Within GW (G₀W₀@PBE), HfTi2GeO8 (space group Pmm2) is found to have a computed E_g (direct) of 4.180 eV.

Within LDA, w-boron nitride (space group P6₃mc) is found to have a computed E_g (direct) of 8.297 eV. As measured, BN (hexagonal (h-BN), P63/mmc) has a smallest direct gap of 6.45 eV (film, doped, 300 K, photocurrent excitation spectroscopy).